Ho2Al3 in Fdd2 by r2SCAN meta-GGA -> volume 22.0 Å³/atom
Ti3BeP2 in Pnma by r2SCAN+rVV10 -> volume 13.1 Å³/atom
WTc2As12 in C2/c by r2SCAN meta-GGA -> volume 18.6 Å³/atom
La16FePd31B32C16 in I-42m by r2SCAN meta-GGA -> volume 13.4 Å³/atom
RbAuBi2 in P2/m by r2SCAN+rVV10 -> volume 34.6 Å³/atom
SrTb2Se4 in Pnma by HSE06 hybrid DFT -> volume 28.0 Å³/atom
BaLa2Ru in R-3m by r2SCAN meta-GGA -> volume 39.8 Å³/atom
HfCl in Fm-3m by r2SCAN meta-GGA -> volume 17.7 Å³/atom
Ba4Zn4N in I4/mmm by r2SCAN+rVV10 -> volume 29.4 Å³/atom
Sc15IrC8 in P3m1 by r2SCAN meta-GGA -> volume 17.4 Å³/atom
La2Y2O in P4/mmm by r2SCAN meta-GGA -> volume 26.9 Å³/atom
Pt2Bi3As in P21, nonmagnetic calculation by r2SCAN meta-GGA -> volume 23.9 Å³/atom
GeSiS4 in I-4 by SCAN -> volume 23.1 Å³/atom
Hf2Nb2Rh in I4/mmm by r2SCAN meta-GGA -> volume 18.3 Å³/atom
Cu15TiMo8O32 in P1 by r2SCAN meta-GGA -> volume 13.6 Å³/atom
double perovskite Sr2NiWO6 in I4/m by r2SCAN meta-GGA -> volume 12.2 Å³/atom [experiment: volume = 12.22 Å³/atom (diffraction)]
Mn6ZnGeN2 in P4/mmm by r2SCAN meta-GGA -> volume 12.6 Å³/atom
Li2Zn2Mo2O9 in P-3c1 by HSE06 hybrid DFT -> volume 10.8 Å³/atom
Zn15PtO16 in Cm by GGA-PBEsol -> volume 11.9 Å³/atom
Tb(CN2)F in Cmcm by HSE06 hybrid DFT -> volume 11.9 Å³/atom
Fe5GaAl4 in P4/mmm by r2SCAN meta-GGA -> volume 12.8 Å³/atom
Li2Ti4O9 in P-3c1 by HSE06 hybrid DFT -> volume 10.0 Å³/atom
Zr2SnO2 in I4/mmm by r2SCAN+rVV10 -> volume 15.8 Å³/atom
AgAu4 in I4/m by r2SCAN+rVV10 -> volume 17.2 Å³/atom
La2Pd3Ga2 in Cmcm by r2SCAN meta-GGA -> volume 21.2 Å³/atom
Os in P63/mmc by r2SCAN+rVV10 -> volume 13.9 Å³/atom [experiment: volume = 13.99 Å³/atom (diffraction)]
gittinsite (CaZrSi2O7) by r2SCAN meta-GGA -> volume 12.4 Å³/atom [experiment: volume = 12.38 Å³/atom (diffraction)]
tetragonal Sr2NiMoO6 by r2SCAN+U+rVV10 -> volume 12.1 Å³/atom [experiment: volume = 12.16 Å³/atom (diffraction)]
MnTa2Se6 in C2/m by r2SCAN+rVV10 -> volume 22.1 Å³/atom
Hg8Cd7TiO16 in C2/m by HSE06 hybrid DFT -> volume 16.1 Å³/atom
NaAg7Al8S16 in I-4, nonmagnetic calculation by r2SCAN meta-GGA -> volume 21.4 Å³/atom
LaMoN2 in Pnma, nonmagnetic calculation by r2SCAN meta-GGA -> volume 14.0 Å³/atom